formula, space group, case, theory, remark, result, measured
PbHg4S3Se2, "I4mm, no. 107", -, LAK, doubtful: it includes the strain energy of another functional's geometry, enthalpy of formation 0.01 eV atom⁻¹, -
LaIr2GeSi, I4mm, -, HSE06, -, enthalpy of formation -1.09 eV atom⁻¹, -
YRu2Zn3, "P6/mmm, no. 191", -, PBEsol, -, enthalpy of formation -0.19 eV atom⁻¹, -
C10H10AuN2S8, "P-1, no. 2", -, B3PW91, -, theoretical VBM–CBM gap 0.79 eV, -
CuMoFe2Pt4, P4/mmm, "+1.5% biaxial strain in the (001) plane, other dimensions held", PBEsol, -, mean nearest-neighbor separation 2.672 angstrom; minimum first-shell distance around Mo 2.757 angstrom; maximum first-shell bond length around molybdenum 2.770 angstrom, -
TiAl3-type Pd3In, -, [100]–[001] shear strain: +3.6%, r²SCAN+rVV10, -, reflectance (589 nm) 62.68 %; real refractive index (589 nm) 2.435; extinction coefficient k at 589 nm 3.781; real refractive index (193 nm) 1.343; extinction coefficient k at 193 nm 1.442, -
Lu2NiO4, "Fmmm, no. 69", -, HSE06, -, total magnetic moment per atom 0.00 Bohr magnetons per atom, -
GePb8C, "R3m, no. 160", -, PBEsol, -, enthalpy of formation 0.68 eV atom⁻¹, -
In3GaTe4, -, "nanosheet, uniaxial strain of +0.75% parallel to the shortest primitive vector", r2SCAN, -, lattice constant a 4.302 angstrom; cell parameter along the b axis 7.391 angstrom; mean nearest-neighbor separation 2.738 angstrom; thickness t measured between outermost atomic centres 5.520 angstrom; minimum first-shell distance around Ga 2.637 angstrom; maximum first-shell bond length around gallium 2.728 angstrom, -
MgGaF5, "C2/c, no. 15", biaxially strained by -3.6% in the (100) plane, MACE-MPA-0 (machine-learned potential), -, cell volume per atom 11.6 A^3/atom, -
In3AlGa2P3Sb3, P31c, -, HSE06, -, theoretical VBM–CBM gap 0.65 eV, -
MnMoO4, C2/c, -, rVV10, not the ground state, cell volume per atom 12.1 A^3/atom, MnMoO4 (C2/m): volume 14.23 Å³/atom (diffraction)